Simulation summary

compound  space group  case  theory  remark  maximum zone-center phonon frequency (no LO-TO splitting) [cm⁻¹]  experiment
rock-salt BaS  Fm-3m, no. 225  -  PBE  without LO-TO splitting  137  highest zone-centre phonon 150 cm⁻¹ (infrared reflection TO mode)
rock-salt RbCl  Fm-3m, no. 225  -  PBE  without LO-TO splitting  102  RbCl (Fm-3m): highest zone-centre phonon 118 cm⁻¹ (film, far-infrared transmission)
hexagonal Na3P  P63/mmc  -2% biaxial strain in the (0001) plane  PBEsol  without LO-TO splitting  256  -
alpha-Zr  -  -  PBEsol  without LO-TO splitting  162  -
fluorite-type LaH$_2$  Fm-3m, no. 225  (001) biaxial strain, ε = +1%  PBE  without LO-TO splitting  927  -
calcite-type NaNO$_3$  -  -  PBEsol  without LO-TO splitting  1412  NaNO3 (R-3c): highest zone-centre phonon 1384 cm⁻¹ (powder, film, micro-Raman)
Al$_3$P$_2$N  Imm2, no. 44  -  LDA  without LO-TO splitting  666  -
rock-salt TiC  Fm-3m  at 6 GPa  MEAM (force field)  without LO-TO splitting  690  -
WTiN  R3m  -  PBEsol  without LO-TO splitting  615  -
alpha-Ti  P63/mmc  at 15 GPa  PBE  without LO-TO splitting  251  -
ordered Ga$_{0.5}$Al$_{0.5}$P  P-4m2, no. 115  -  PET-OMAD-S (machine-learned potential)  without LO-TO splitting  426  -
LaScO$_3$  P-6m2, no. 187  -  PET-OMAD-S (machine-learned potential)  without LO-TO splitting  648  -
CuAl  R-3m, no. 166  -  PBEsol  without LO-TO splitting  344  -
zinc-blende BeSe  -  pressure: 10 GPa  GFN1-xTB (tight binding)  without LO-TO splitting  629  BeSe (F-43m): highest zone-centre phonon 501 cm⁻¹ (film, Raman scattering)
wurtzite MgSe  P63mc  -  PBEsol  without LO-TO splitting  289  -
VCd$_3$  I4/mmm, no. 139  -  PBEsol  without LO-TO splitting  171  -
rock-salt TaC  Fm-3m, no. 225  (001) biaxial strain, ε = +0.5%  SevenNet-l3i5 (machine-learned potential)  without LO-TO splitting  504  -
zinc-blende GaAs  -  -2.4% strain applied along the [110] axis  PET-OMAD-S (machine-learned potential)  without LO-TO splitting  262  unstrained GaAs (F-43m): highest zone-centre phonon 267.5 cm⁻¹ (zone-centre TO phonon)
ordered Cd$_{0.25}$Zn$_{0.75}$O  P-43m, no. 215  -  SevenNet-l3i5 (machine-learned potential)  without LO-TO splitting  495  -
HgTe  F-43m, no. 216  -  PBEsol  without LO-TO splitting  110  HgTe (zinc blende, F-43m): highest zone-centre phonon 116 cm⁻¹ (film, 1.5 K, resonant Raman scattering)
blue gold (AuIn$_2$)  -  pressure: 1 GPa  PBEsol  without LO-TO splitting  125  -
zinc-blende AlAs  -  (111) biaxial strain, ε = -2%  PBEsol  without LO-TO splitting  367  unstrained AlAs (zinc blende, F-43m): highest zone-centre phonon 363 cm⁻¹ (Raman)
TiVCN  P3m1, no. 156  -  r2SCAN  without LO-TO splitting  745  -
YPS4  I-4  on the lattice of InPS4  r2SCAN  without LO-TO splitting  551  -